Simulation summary

crystal  space group  functional  volume [Å3/atom]  expt.
Rb2Au3Tl  Pmma  HSEsol  29  volume = 28.76 Å³/atom (293 K, diffraction)
Sm2MgSi2  P4/mbm  r2SCAN  23  -
KRuO₄F  R3  r2SCAN+rVV10  15  -
ZrSiSb  Pnma  r2SCAN  21  -
K₂PoTe₂  Cmce  r2SCAN+rVV10  37  -
YCd₃  Cmcm  r2SCAN  23  volume = 23.13 Å³/atom (diffraction)
RaAl₂Se₄  I422  r2SCAN+rVV10  30  -
CsZr₂F₉  P321  PBE  23  -